When Cs2YAgF6 (Fm-3m) (+3% biaxial strain in the (110) plane) is calculated with DFT-r2SCAN, the calculated band gap is 3.81 eV.
We ran DFT-PBEsol on FeMn₃F₈ (P2/m, monoclinic) and found that its volume is 12.6 Å³ per atom.
We ran DFT-PBEsol on CdZn₂Mg₃O₆ (P31m, trigonal) and found that its bulk modulus is 126 GPa.
We ran DFT-r2SCAN on InAsO4 (Cmmm) and found that its electron effective mass is 0.20 electron masses.
When AlGa₃In₂Sb₆ (Pmm2, orthorhombic) is calculated with DFT-PBEsol, the formation energy is -0.09 eV per atom.
We ran mBJ on Mg₆Cd₂S₅Se₃ (P3m1, trigonal) (+1.5% biaxial strain in the (0001) plane) and found that its electron effective mass is 0.37 electron masses.
We ran DFT-PBE on WMoO6 (P21/m) and found that its electron effective mass is 0.59 electron masses.
We ran DFT-PBE on Nb₂LiNaSe₆ (R32, rhombohedral) and found that its volume is 23.7 Å³ per atom.
We ran DFT-PBEsol on BaTiO₃ (BTO) (Amm2, orthorhombic) and found that its lattice constant a is 3.961 Å, its lattice constant b is 5.684 Å, its lattice constant c is 5.706 Å, its density is 6.028 g/cm³, its mean distance to the nearest neighbour is 2.071 Å and its shortest distance from Ti to another atom is 1.867 Å. In the lab, it shows a = 3.981, b = 5.671, c = 5.69 Å (diffraction, on the paper's own axes). In the lab, BaTiO3 (tetragonal, P4mm) shows a density of 6.02 g/cm³ (calculated from crystal structure).
We ran DFT-r2SCAN on PdK₂C₂ (P3̄m1, trigonal) (remark: doubtful) and found that its hole mass (harmonic mean over directions) is 0.754 m_e.
When MoVS2Se2 (P3m1) (-2.4% biaxial strain in the (0001) plane) is calculated with PBE+D3(BJ), the magnetic moment is 0.13 μB per atom.
When ordered Hf₀.₅Zr₀.₅O₂ (Pc, monoclinic) (+0.5% biaxial strain in the (010) plane) is calculated with HSE06@PBE, the calculated band gap is 5.72 eV.